DFT results

- Zr-Ti-Ag-Au compound Zr$_4$Ti$_4$Ag$_3$Au (#107): rVV10 formation enthalpy -0.14 eV atom⁻¹
- laitakarite (Bi$_4$Se$_3$), +2.4% strain applied along the [0001] axis: r2SCAN+D3(BJ) computed E$_{gap}$ 0.00 eV
- MnNiS2 (R-3m): DFT (PBEsol) volume per atom 14.4 A^3/atom
- Sc$_3$As$_2$Se (#194): SCAN+rVV10 (remark: doubtful: it includes the strain energy of another functional's geometry) formation enthalpy -1.69 eV atom⁻¹
- C$_{22}$H$_{24}$S$_2$ (#2): r2SCAN+D3(BJ) CBM effective mass 3.67 mₑ
- Eu-Pt-Al compound EuPtAl$_2$ (#166): hybrid DFT (HSE06) computed E$_{gap}$ 0.00 eV
- C$_2$H$_2$N$_2$S (#62), pressurized to 2 GPa: r2SCAN+D3(BJ) distance from H to its farthest first-shell neighbor 1.018 Å, relative change in volume ΔV/V$_0$ -12.71 %
- Zr8Ru3Zn (P4/mmm): hybrid DFT (HSE06) volume per atom 19.4 A^3/atom
- HgPbBaO$_2$Br$_2$ (#8): DFT (r2SCAN) volume per atom 25.3 A^3/atom
- Co-Cu-Ag-Ti compound Co$_2$Cu$_4$AgTi (#25): DFT (PBEsol) volume per atom 12.2 A^3/atom
- hcp Cd (#194): WC (remark: doubtful) electronic DOS in a window of about ±0.2 eV centered on the Fermi energy 0.278 states/eV per atom, average Fermi velocity 11.88 10⁵ m/s
- Pt-Ni-Cd compound Pt$_3$Ni$_3$Cd$_2$ (#47): DFT (PBEsol) electronic DOS in a window of about ±0.2 eV centered on the Fermi energy 0.947 states/eV per atom, spin polarization near the Fermi level -31.85 %, arithmetic mean of the Voigt and Reuss shear moduli 64.68 GPa, polycrystalline Young's modulus (Hill) 174.7 GPa, largest on-site spin moment 0.524 Bohr magnetons, Poisson's ratio (Voigt–Reuss–Hill average) 0.351
- Ti-V-Pt compound Ti$_2$VPt (#40): DFT (PBEsol) electronic DOS in a window of about ±0.2 eV centered on the Fermi energy 0.840 states/eV per atom
- GaZnAsS (#160), under biaxial strain of -1.6% in the (0001) plane: DFT (PBEsol) ΔE vs. the undeformed cell 6.329 meV/atom, mean in-plane stress (negative in compression) -2.719 GPa
- AgSbS16F6 (C2/c), at 1 GPa: DFT (LDA) volume per atom 18.6 A^3/atom [observed: AgSbS16F6 (C2/c) at ambient pressure: volume = 21.92 Å³/atom (diffraction)]
- Al-Ir compound Al$_2$Ir (#141): DFT (PBEsol) formation enthalpy -0.56 eV atom⁻¹
- MgSnBi2 (I-42d), at p = 3 GPa: TPSS volume per atom 35.5 A^3/atom
- A15 V$_3$Sb: DFT (PBEsol) (remark: doubtful: the average over energy may be far from the value at the Fermi level itself, and can even change the other way) electronic DOS in a window of about ±0.2 eV centered on the Fermi energy 0.623 states/eV per atom
- Ba2C2I (C2/c): SG4 electronic DOS in a window of about ±0.2 eV centered on the Fermi energy 0.460 states/eV per atom
- RhC$_6$N$_6$H$_3$ (#162), under biaxial strain of +2.4% in the (0001) plane: DFT (r2SCAN) hole eff. mass (directional harmonic avg.) 2.913 mₑ, ΔE vs. the undeformed cell 0.780 meV/atom, mean in-plane stress (negative in compression) 0.378 GPa
- Ru-In compound RuIn$_3$ (#136): hybrid DFT (HSE06) a-axis length 7.007 Å, c lattice constant 7.267 Å, ρ 8.294 g/cm^3, ⟨d$_{NN}$⟩ 2.664 Å, shortest Ru–neighbor distance in the first coordination shell 2.649 Å, distance from Ru to its farthest first-shell neighbor 3.079 Å [observed: a = 6.995, c = 7.236 Å (powder X-ray diffraction)]
- C28F14S2 (P-1): HSE06+D3 ρ 1.999 g/cm^3, ⟨d$_{NN}$⟩ 1.372 Å, a-axis length 9.453 Å, b lattice parameter 10.82 Å, c lattice constant 12.39 Å, mean first-shell distance at the F site 1.335 Å
- ZrTi2SnS8 (C2/m), +1.5% shear strain between [010] and [001]: PET-MAD-S 1.6 (machine-learned potential) ΔE vs. the undeformed cell 0.264 meV/atom, shear stress component 0.278 GPa
- full-Heusler AlFeCo$_2$: TM electronic DOS in a window of about ±0.2 eV centered on the Fermi energy 0.212 states/eV per atom, average Fermi velocity 7.392 10⁵ m/s, spin polarization near the Fermi level 93.59 %, largest on-site spin moment 2.738 Bohr magnetons [observed: CoFe0.5Al0.5 (Pm-3m): ordered moment = 2.68 μB (film, 10 nm, for Fe, 300 K, XMCD sum rules)]
- Pr-Ag-Al compound PrAgAl$_3$ (#107), under biaxial strain of +0.75% in the (100) plane: PET-OMat-S (machine-learned potential) ΔE vs. the undeformed cell 0.968 meV/atom, mean in-plane stress (negative in compression) 0.983 GPa
- titanium tantalum germanide (Ti$_2$TaGe$_3$) (#65): PET-MAD-S 1.6 (machine-learned potential) volume per atom 16.2 A^3/atom
- AlSnIr$_2$Fe$_2$Ti$_2$ (#115), -2% strain applied along the [110] axis: HISS magnetic moment 0.12 μ_B/atom
- beryllium sodium fluoride (BeNa$_2$F$_4$) (#121): SevenNet-0 (machine-learned potential) formation enthalpy -2.92 eV atom⁻¹
- CsHI2 (I4/mcm): DFT (r2SCAN) formation enthalpy -1.04 eV atom⁻¹
- PdAuSn2 (P-3m1), at 2 GPa: DFT (PBEsol) K$_0$ 118 GPa
- C$_6$H$_3$F$_3$ (#15), pressurized to 3 GPa: rVV10 volume per atom 9.2 A^3/atom [observed: C6H3F3 (C2/c) at ambient pressure: volume = 11.65 Å³/atom (233 K, diffraction)]
- Ca-Au-Al-Cd compound Ca$_4$Au$_4$AlCd (#47): PET-OMat-S (machine-learned potential) arithmetic mean of the Voigt and Reuss shear moduli 20.59 GPa, polycrystalline Young's modulus (Hill) 54.98 GPa, Poisson's ratio (Voigt–Reuss–Hill average) 0.335, longitudinal sound speed in the polycrystalline material 3.350 km s⁻¹, speed of sound (shear waves, polycrystal) 1.668 km s⁻¹, Debye temperature from elastic constants 192.1 K